[PBEsol] CaCu2O3 in Pmmn, no. 59: E_f = -1.4 eV atom⁻¹
[PBEsol] GaMnIr2 in P4/mmm, spins up-up-down: density of electronic states g(E) within roughly 0.4 eV on either side of the Fermi level = 0.501 states/eV per atom, spin polarization around the Fermi energy = 22.18 %, maximum local spin moment = 3.406 μB, ΔE vs. the calculation with initially parallel spins = 23.97 meV per Mn atom
[r2SCAN-L] N in P-1, at 3 GPa: theoretical lowest direct bandgap = 6.731 eV; vs measured: N2 (Pa-3): optical gap 8.5 eV (film, 6 K, VUV absorption)
[GW (G₀W₀@r2SCAN)] potassium trisulfide (K2S3) in Cmc21, no. 36: theoretical band gap Eg = 3.2 eV
[mBEEF] Fe3Nb2Ni in R-3m, no. 166, uud state: density of electronic states g(E) within roughly 0.2 eV on either side of the Fermi level = 1.145 states/eV per atom, spin polarization around the Fermi energy = 12.56 %, maximum local spin moment = 1.840 μB
[SevenNet-0 (machine-learned potential)] Co8Ta in I4/mmm, no. 139: isotropic shear modulus μ (Hill approximation) = 62.91 GPa, VRH Young's modulus = 169.6 GPa, second-order elastic constant C11 = 294.0 GPa, second-order elastic constant C12 = 98.39 GPa, second-order elastic constant C13 = 164.8 GPa, second-order elastic constant C33 = 229.8 GPa
[r2SCAN+rVV10] PbGe2Cl6 in C2/m, -3% uniaxial strain along [100]: distance from Ge to its farthest first-shell neighbor = 2.363 angstrom
[vdW-DF-cx] In3Pt2 in P-3m1, no. 164, [0001] axis strained uniaxially by -4.5%: density of electronic states g(E) within roughly 0.2 eV on either side of the Fermi level = 0.242 states/eV per atom, uniaxial stress (tension positive) = -8.090 GPa
[PBEsol] Ge4Ir3Ni in Pm, no. 6: theoretical band gap Eg = 0.0 eV
[LDA] AlBN2 in Pca21, no. 29, (001) plane strained biaxially by -3%: average electron effective mass = 0.52 mₑ
[PBEsol] Cd3Zn5S6Se2 in P3m1: mean atomic volume = 22 A^3/atom
[r2SCAN+rVV10] AuGa3Ge2Sc3 in P-62m, no. 189, at the lattice parameters of Sc3NiGa3Ge2: density of electronic states g(E) within roughly 0.2 eV on either side of the Fermi level = 0.506 states/eV per atom
[PET-MAD-S 1.6 (machine-learned potential)] Ga2Al4N5As in Cm: E_f = -1.0 eV atom⁻¹
[PBEsol] ordered InTe0.5S0.5 in Ima2, no. 46, (001) plane strained biaxially by +2.4%: strain energy = 4.915 meV per atom, direction-averaged in-plane stress σip (positive for tension) = 1.151 GPa
[GAM] Zr4PtIn2Ga in I4/mmm: density of electronic states g(E) within roughly 0.4 eV on either side of the Fermi level = 0.756 states/eV per atom
[r2SCAN-L] Co2Sb2Y in I4/mmm, no. 139: net spin moment = 0.3 Bohr magnetons per atom
[HSE06] Mo5Ti2 in R-3m, no. 166: theoretical band gap Eg = 0.0 eV
[HSE06+D3(BJ)] carbon dioxide (CO2) in Pbcn, no. 60: theoretical band gap Eg = 8.5 eV
[PBEsol] AlBiS in Cmc21, no. 36, (001) plane strained biaxially by -2%: mean atomic volume = 26 A^3/atom
[HSE06] Fe4IrPd3 in P4/mmm, no. 123: net spin moment = 1.9 Bohr magnetons per atom
[GAM] ordered Nb0.125Ta0.875 in P4/mmm, no. 123: theoretical band gap Eg = 0.0 eV
[r2SCAN] B2MgTe4 in I4/m, no. 87: mean atomic volume = 27 A^3/atom
[PBEsol] α-BiLi: theoretical band gap Eg = 0.0 eV; vs measured: band gap 0 eV (α, L1_0, a metal, no gap)
[HSE06] silver phosphate (Ag3PO4) in P-43m, no. 215: theoretical band gap Eg = 1.4 eV
[PBEsol+DMFT] V2CrS4Se2 in P3m1: largest screened d-shell local moment in the paramagnetic phase = 0.479 μB, maximum instantaneous local moment of a d shell = 2.026 μB, ratio of the quasiparticle effective mass to the band mass = 1.480
[PET-MAD-S 1.6 (machine-learned potential)] moganite (silica) in C2/c, no. 15, shear strain of +4.5% between the [010] and [001] directions: strain energy = 1.092 meV per atom, shear stress τ = 0.570 GPa
[r2SCAN] Au3Cu in Pmmn, no. 59: mean atomic volume = 16 A^3/atom; vs measured: Au3Cu (Pm-3m): volume 17.07 Å³/atom (diffraction)
[PET-OMat-S (machine-learned potential)] GaPSiSr2 in P21/m, no. 11: mean atomic volume = 28 A^3/atom
[PBEsol+DMFT] Nb2ZrSe4Te2 in P-3m1: largest screened d-shell local moment in the paramagnetic phase = 0.247 μB, maximum instantaneous local moment of a d shell = 1.754 μB, ratio of the quasiparticle effective mass to the band mass = 1.172
[PBEsol] Fe2Ni5Pd in Pmmm, no. 47: mass per unit volume = 9.472 g/cm^3, mean NN distance = 2.473 angstrom, cell parameter a = 3.545 angstrom, cell length b = 3.564 angstrom, unit cell dimension c = 7.099 angstrom, ⟨dNN⟩ (Pd site, 12-fold coordination) = 2.545 angstrom
[evGW0@r2SCAN] tetragonal CaTiO3 in I4/mcm, -1.5% uniaxial strain along [110]: theoretical band gap Eg = 4.5 eV; vs measured: unstrained CaTiO3 (perovskite): band gap 3.5 eV (approximate value)
[r2SCAN] IrMn2N in P-6m2, no. 187: cell parameter a = 2.652 angstrom, unit cell dimension c = 6.596 angstrom, mass per unit volume = 13.07 g/cm^3, mean NN distance = 2.112 angstrom